h-TiAl$_{2}$, uniaxial [001] strain of +1.5% by GGA-PBE => average volume per atom 16.1 Å³ per atom; vs expt.: unstrained TiAl2 (Cmmm): volume = 16.09 Å³/atom (diffraction)
CoAg2Cu (space group P-6m2), +1% biaxial strain in the (0001) plane by WC => average DOS within approximately ±0.2 eV of the Fermi level 0.798 states/eV per atom, avg. Fermi velocity v$_{F}$ 4.038 10⁵ m/s, spin polarization near the Fermi level -61.34 %, highest spin magnetic moment among all atomic sites 1.905 μ_B
NaSb (space group P4/mmm) by optB88-vdW => lowest zone-center optical phonon frequency (negative if imaginary) 112.9 cm^-1
Nb2S3Se, sheet, +4.8% biaxial strain in its plane by GGA-PBEsol => workfunction 6.08 eV
ordered CdSe$_{0.5}$Te$_{0.5}$ (space group P$\bar{4}$m2) by PBE+D3(BJ) => lowest zone-center optical phonon frequency (negative if imaginary) 32.75 cm^-1
SiO2 (space group P6322), +0.75% biaxial strain in the (11-20) plane by GGA-PBE => electron effective mass 0.56 mₑ; vs expt.: SiO2 (amorphous): electron mass = 0.5 m_e (film, tunnelling effective mass, thermally grown thin oxide, Fowler-Nordheim tunnelling)
ordered Sn$_{0.5}$Ge$_{0.5}$Bi$_{2}$S$_{4}$ (space group C2/m) by rVV10 (remark: without LO-TO splitting) => highest Γ-point phonon frequency 251 cm^-1
Rb$_{2}$WI$_{6}$ (space group Fm$\bar{3}$m) by PET-OMat-S (machine-learned potential) => ΔH$_{f}$ -0.83 eV/atom
RbZn$_{4}$As$_{3}$ (space group P4/mmm), (001) plane strained biaxially by +1.5% by GGA-PBE => relative change in the (001) interplanar spacing -1.229 %
Ge2In2O5 (space group P-3m1) by LDA (remark: doubtful: the gap is so narrow that the bands may be inverted) => electron effective mass 0.17 mₑ
lithium indium oxide (space group P4/nmm) by LDA => K$_{0}$ 118 GPa
NiCu$_{4}$ (space group R$\bar{3}$m), uniaxial [0001] strain of -1.2% by MEAM (force field) => E$_{strain}$ 1.200 meV/atom, uniaxial stress σ (positive in tension) -2.750 GPa
hafnium carbide (space group R3m), (11$\bar{2}$0) plane strained biaxially by -2.4% by GGA-PBEsol => E$_{strain}$ 4.705 meV/atom, average of the two in-plane principal stresses (tension taken as positive) -1.250 GPa
LaLuGa$_{2}$O$_{6}$ (space group I$\bar{4}$2m) by r²SCAN => electron effective mass 0.84 mₑ
ZrPI, sheet, +3% biaxial strain in its plane by GGA-PBEsol => electron effective mass 0.65 mₑ
ordered Ba$_{0.5}$Sr$_{0.5}$TiO$_{3}$ (space group R3m), (0001) plane strained biaxially by -0.75% by PET-OMAD-S (machine-learned potential) => E$_{strain}$ 1.522 meV/atom, average of the two in-plane principal stresses (tension taken as positive) -2.644 GPa
W2Mo2S7Se (space group P3m1), at 2 GPa by r2SCAN+D3(BJ) => volume change -3.565 %
rhombohedral lanthanum aluminate (space group R$\bar{3}$c), (0001) plane strained biaxially by +2% by GGA-PBEsol => relative change in the (0001) interplanar spacing -0.916 %
ordered W$_{0.5}$Mo$_{0.5}$O$_{3}$, free-standing 2D crystal, -2% in-plane biaxial strain by GGA-PBE => E$_{strain}$ 12.94 meV/atom, avg. in-plane σ$_{2D}$ (tension > 0) -5.530 N/m
MnFePt6 (space group P4/mmm) by r²SCAN => magnetic moment 1.17 μB per atom
Al$_{3}$NPAs (space group P3m1) by r2SCAN+D3(BJ) (remark: doubtful: it includes the strain energy of another functional's geometry) => ΔH$_{f}$ -0.61 eV/atom
orthorhombic lanthanum tantalate, strained +3% in shear between [100] and [010] by PET-OMAD-S+D3(BJ) (machine-learned potential) => E$_{strain}$ 1.934 meV/atom, shear stress 1.492 GPa
ordered Zr$_{1.5}$Ti$_{1.5}$CN$_{2}$ (space group Cm) by GGA-PBEsol => average volume per atom 10.9 Å³ per atom
ordered ZrGe$_{0.5}$Si$_{0.5}$O$_{4}$ (space group I$\bar{4}$), uniaxial [001] strain of -3.6% by GGA-PBEsol => average volume per atom 9.9 Å³ per atom
tetragonal hafnium oxide, uniaxially strained by +2% along [001], zero transverse strain by PET-OMat-S (machine-learned potential) => E$_{strain}$ 3.569 meV/atom, uniaxial stress σ (positive in tension) 4.833 GPa
Co$_{2}$Ni$_{2}$Al$_{3}$ (space group R$\bar{3}$m) by PET-OMat-S (machine-learned potential) => lowest zone-center optical phonon frequency (negative if imaginary) 69.34 cm^-1
Hf4CoCu (space group C2/m) by MACE-MPA-0 (machine-learned potential) => K$_{0}$ 118 GPa
paraelectric LiNbO3 (space group R-3c), at 16 GPa by GGA-PBE => electron effective mass 0.61 mₑ
Ga$_{4}$N$_{3}$Sb (space group P3m1) by r2SCAN+rVV10 => average DOS within approximately ±0.2 eV of the Fermi level 0.126 states/eV per atom
BaBeS$_{4}$ (space group P2$_{1}$/c) by GGA-PBEsol => reciprocal of the direction-averaged inverse hole effective mass 0.414 mₑ
Hf$_{3}$SnO$_{8}$ (space group Immm), keeping the Ti$_{3}$SnO$_{8}$ lattice by r²SCAN (remark: without LO-TO splitting) => highest Γ-point phonon frequency 963 cm^-1
SrFe$_{2}$HfO$_{6}$ (space group R32) by r²SCAN => magnetic moment 1.00 μB per atom